DFT results

Compound & Space group & System & Method & Remark & Result & experimental value \\
\hline
WTa$_2$ & P4/nmm, tetragonal & - & HSE06 & - & density of states within about 0.2 eV of the Fermi level 0.693 states/eV per atom & - \\
NbAuAl & I4mm & - & PET-OMAD-S (machine-learned potential) & - & shear modulus (Hill average) 52.97 GPa; Young's modulus (Hill average) 142.8 GPa; elastic constant C11 214.4 GPa; elastic constant C12 111.7 GPa; elastic constant C13 143.3 GPa; elastic constant C33 184.6 GPa & - \\
Al$_2$Ag$_4$Y$_5$Gd & I4/mmm, tetragonal & - & SevenNet-0 (machine-learned potential) & - & volume 24.3 Å³/atom & - \\
Zn$_2$RhY$_3$ & P4/mmm, tetragonal & - & HSE06 & - & lowest optical phonon at the zone centre (negative if imaginary) 64.50 cm⁻¹ & - \\
SnAg$_2$CoSe$_4$ & I-4, tetragonal & - & PBEsol & not the ground state & calculated band gap 0.00 eV & - \\
LaAuOS & Cmme & - & MS0 & doubtful & electron effective mass 0.31 m_e & - \\
BiCdTlCl$_6$ & P312, trigonal & - & HSE06 & - & volume 33.4 Å³/atom & - \\
bcc sulfur hexafluoride & Im-3m, cubic & - & HSE06+BSE & - & binding energy of the lowest direct exciton 4.815 eV; energy of the lowest bright exciton 6.429 eV; refractive index at 589 nm with excitons 1.388 & - \\
Zn$_4$AgInLa$_6$ & I4/mmm, tetragonal & uniaxial strain ∥ [001]: -1.2% & PET-OMat-S (machine-learned potential) & - & volume 27.6 Å³/atom & - \\
Al$_2$CaTe$_4$ & Cccm, orthorhombic & - & r2SCAN & - & static dielectric constant 13.5 & - \\
NiC$_2$N$_2$S$_2$ & P-1, triclinic & - & rVV10 & - & highest zone-centre vibration of the computed cell 2101 cm⁻¹; largest spin moment on one atom 1.308 μB & NiC2N2S2 (C2/m): ordered moment 1.75 μB (for Ni, 1.5 K, neutron powder diffraction) \\
PdGe & P213 & at 10 GPa & r2SCAN & - & volume 14.7 Å³/atom & PdGe (Pnma) at ambient pressure: volume 15.75 Å³/atom (diffraction) \\